First-principles data

Experiment gives TiO2 (P42/mnm) a shear modulus of 110 GPa (rutile, 298 K), a Young's modulus of 290 GPa (rutile), a Poisson's ratio of 0.28 (rutile), a C11 of 266 GPa (rutile, single crystal), a C12 of 177.96 GPa (rutile, single crystal, 298 K) and a C13 of 146 GPa (rutile, 298 K). When rutile (titanium dioxide) is calculated with HSE06, the shear modulus (isotropic average) is 127 GPa, the effective isotropic Young modulus Y is 324 GPa, the polycrystalline Poisson's ratio ν is 0.276, the elastic constant C11 is 302 GPa, the elastic constant C12 is 195 GPa and the elastic constant C13 is 172 GPa. We ran BEEF-vdW on NaCl-type yttrium antimonide and found that its shear modulus (isotropic average) is 35.5 GPa, its effective isotropic Young modulus Y is 88.5 GPa, its polycrystalline Poisson's ratio ν is 0.245, its elastic constant C11 is 142 GPa, its elastic constant C12 is 15.7 GPa and its elastic constant C13 is 15.7 GPa. Measurements on Ni3Al (Pm-3m) find a shear modulus of 77.8 GPa (L1_2), a Young's modulus of 203.1 GPa (polycrystal, 298 K), a Poisson's ratio of 0.3 (L1_2), a C11 of 230 GPa (L1_2, extrapolated to 0 K) and a C12 of 148 GPa (L1_2, single crystal, 298 K). When gamma′-Ni3Al (Pm-3m) is calculated with r²SCAN+D3, the shear modulus (isotropic average) is 107 GPa, the effective isotropic Young modulus Y is 274 GPa, the polycrystalline Poisson's ratio ν is 0.284, the elastic constant C11 is 287 GPa, the elastic constant C12 is 173 GPa and the elastic constant C13 is 173 GPa. Experiment gives TmZn (Pm-3m) a shear modulus of 38.1 GPa (single crystal, 300 K, Hill average of measured single-crystal elastic constants), a Young's modulus of 97 GPa (single crystal, 300 K, Hill average of measured single-crystal elastic constants), a Poisson's ratio of 0.27 (single crystal, 300 K, Hill average of measured single-crystal elastic constants), a C11 of 103 GPa (300 K) and a C12 of 55.2 GPa (at 300 K). When cubic TmZn (Pm-3m) is calculated with r²SCAN+rVV10, the shear modulus (isotropic average) is 42.8 GPa, the effective isotropic Young modulus Y is 108 GPa, the polycrystalline Poisson's ratio ν is 0.261, the elastic constant C11 is 111 GPa, the elastic constant C12 is 57.4 GPa and the elastic constant C13 is 57.4 GPa. Measurements on CaO (Fm-3m) find a shear modulus of 81 GPa, a Young's modulus of 181 GPa (polycrystal, 273 K), a Poisson's ratio of 0.212 (rock salt, 298 K, Hill average of single-crystal constants, ultrasonic pulse), a C11 of 226 GPa and a C12 of 59 GPa (NaCl type, single crystal, 298 K, adiabatic). We ran LDA on rock salt quicklime (Fm-3m) and found that its shear modulus (isotropic average) is 87.1 GPa, its effective isotropic Young modulus Y is 213 GPa, its polycrystalline Poisson's ratio ν is 0.224, its elastic constant C11 is 261 GPa, its elastic constant C12 is 63.0 GPa and its elastic constant C13 is 63.0 GPa. We ran vdW-DF3-opt2 on B1 lanthanum monosulfide and found that its shear modulus (isotropic average) is 41.6 GPa, its effective isotropic Young modulus Y is 108 GPa, its polycrystalline Poisson's ratio ν is 0.293, its elastic constant C11 is 215 GPa, its elastic constant C12 is 23.1 GPa and its elastic constant C13 is 23.1 GPa. Experiment gives In2O3 (phase not stated) a Young's modulus of 160.03 GPa (film, 298 K, crystallised by plasma bombardment at -800 V bias, on glass, 30 nm indentation depth, nanoindentation). We ran PBE+D3 on c-indium(III) oxide and found that its shear modulus (isotropic average) is 57.8 GPa, its effective isotropic Young modulus Y is 154 GPa, its polycrystalline Poisson's ratio ν is 0.330, its elastic constant C11 is 228 GPa, its elastic constant C12 is 112 GPa and its elastic constant C13 is 112 GPa. As measured, MnF2 (P42/mnm) has a shear modulus of 30.84 GPa (rutile, 298 K, Hill average from single-crystal elastic constants, resonance), a Poisson's ratio of 0.349 (rutile, 293 K, Hill average of single-crystal constants, pulse ultrasonic), a C11 of 101.9 GPa (295 K, average of earlier room-temperature measurements), a C12 of 79.7 GPa (295 K, average of earlier room-temperature measurements) and a C13 of 70.9 GPa (rutile, single crystal, ultrasonic light diffraction). We ran optB86b-vdW on rutile manganese(II) fluoride and found that its shear modulus (isotropic average) is 26.8 GPa, its effective isotropic Young modulus Y is 73.2 GPa, its polycrystalline Poisson's ratio ν is 0.366, its elastic constant C11 is 103 GPa, its elastic constant C12 is 84.6 GPa and its elastic constant C13 is 75.0 GPa.